| Compound | Space group | System | Method | Remark | Theoretical minimum vertical band gap [eV] | experiment |
|---|---|---|---|---|---|---|
| Sb4 Se3 Te3 | Pm, monoclinic | - | hybrid DFT (HSE06) | - | 0.866 | - |
| N2 Sc1 Y1 | C2/m, monoclinic | (010)-oriented surface, 5.0 Å thick film | DFT (LDA) | - | 0.269 | - |
| Cd1 Te1 | - | (110) thin film, approx. thickness 14 Å, S instead of the outermost Te | HSE06@PBE | - | 1.540 | - |
| Ga1 In1 O4 Zn1 | R3m, rhombohedral | - | DFT (LDA) | - | 1.295 | Ga1 In1 O4 Zn1 (R-3m): band gap = 3.27 eV (powder, optical gap) |
| β-quartz-type BeF2 | - | (10-11)-oriented surface, 13.3 Å thick film | hybrid DFT (HSE06) | - | 8.371 | - |
| N2 Sn1 Zn1 | R3m, rhombohedral | (11-20)-oriented surface, 5.1 Å thick film | DFT (PBE) | - | 0.300 | - |
| antifluorite Li2Se | Fm-3m | (111) surface, 13.7 Å film | PBE0@PBE | - | 4.734 | - |
| K2PtC2 | P-3m1 | (11-20) surface, 10.2 Å film | DFT (r2SCAN) | - | 0.770 | - |
| Hf1 O4 Zr1 | P2_1/m, monoclinic | (010)-oriented surface, 3.6 Å thick film | PBE0@PBE | - | 6.243 | - |
| S3 Te1 W2 | Pmc2_1, orthorhombic | freestanding sheet, 2 layers thick | r2SCAN+rVV10 | - | 0.855 | - |
| SnSi2Ge3 | I-4m2 | - | hybrid DFT (HSE06) | - | 0.816 | - |
| In1 S1 | P6_3/mmc, hexagonal | freestanding sheet, 2 layers thick | PBE+D3(BJ) | - | 1.423 | bulk In1 S1 (Pnnm): smallest direct gap = 2.45 eV (single crystal, 290 K, electroreflectance) |
| Al2 As5 Ga2 In1 | Cm, monoclinic | (010)-oriented surface, 6.2 Å thick film | DFT (r2SCAN) | - | 1.058 | - |
| Ca1 I2 | Pnnm, orthorhombic | (001)-oriented surface, 6.8 Å thick film | DFT (r2SCAN) | - | 3.952 | - |
| 2H-WS2 | P63/mmc | sheet, 1 layer | PBE0@PBE | - | 3.062 | bulk WS2 (P63/mmc): smallest direct gap = 1.98 eV (300 K, A exciton transition energy, exciton binding not added) |
| Ag1 Au1 S1 | Cmcm, orthorhombic | (100)-oriented surface, 6.7 Å thick film | WC | - | 1.359 | - |
| AlNbO4 | Pnc2 | (010) surface, 6.9 Å film | DFT (PBEsol) | - | 2.828 | - |
| O3 Si1 Zn1 | C2/m, monoclinic | (100)-oriented surface, 11.8 Å thick film | DFT (PBEsol) | - | 1.511 | - |
| Al3 As1 Sb2 | P3m1, trigonal | (11-20)-oriented surface, 6.4 Å thick film | HSE06@PBE | - | 0.791 | - |
| Cd1 Cl2 | P-4m2, tetragonal | freestanding sheet, 3 layers thick | r2SCAN+D3(BJ) | doubtful: the cell may not be fully relaxed | 3.792 | bulk Cd1 Cl2 (R-3m): band gap = 6.4 eV (single crystal, near-normal-incidence reflectance) |
| Al1 As1 B1 Sb1 | R3m, rhombohedral | (11-20)-oriented surface, 5.8 Å thick film | WC | doubtful: the gap is so narrow that the bands may be crossed or inverted | 0.117 | - |
| Ba1 F2 I2 Sr1 | P2_1/m, monoclinic | (010)-oriented surface, 4.6 Å thick film | HSE06@PBE | - | 5.468 | - |
| BN | F-43m | (110) surface, 7.6 Å film | DFT (PBEsol) | - | 2.992 | BN (hexagonal (layered), P63/mmc): smallest direct gap = 6.42 eV (film, 300 K, photocurrent excitation spectroscopy) |
| Al3 As2 Ga2 Sb3 | Cm, monoclinic | - | PW91 | - | 0.415 | - |
| Al4 Ga1 P5 | R3m, rhombohedral | (11-20)-oriented surface, 5.8 Å thick film | DFT (PBEsol) | - | 0.408 | - |
| tetradymite-type Bi2SeTe2 | R-3m | sheet, 1 layer | DFT (LDA) | - | 1.136 | Bi2SeTe2 (R-3m): band gap = 0.3 eV (n-type) |
| 2H-SiC | P6_3mc, hexagonal | (10-10)-oriented surface, slab thickness 8.0 Å, H-passivated | RPBE | - | 3.220 | bulk SiC (cubic, F-43m): smallest direct gap = 6.0 eV (300 K) |
| Na2 S1 | - | (111) thin film, approx. thickness 11 Å, K instead of the outermost Na | HSE06@PBE | - | 2.234 | - |
| CsSbO2 | C2/c | (001) surface, 7.1 Å film | DFT (LDA) | - | 2.449 | - |
| Ge1 Si2 | P3m1, trigonal | (11-20)-oriented surface, slab thickness 3.9 Å, H-passivated | DFT (PBEsol) | - | 2.118 | - |
| wurtzite SiGe | P6_3mc, hexagonal | - | GLLB-SC | - | 0.899 | - |
| Cs2 I6 Na1 Sc1 | Fm-3m, cubic | - | DFT (PBE) | - | 2.209 | optical gap = 3.1 eV (powder, diffuse reflectance) |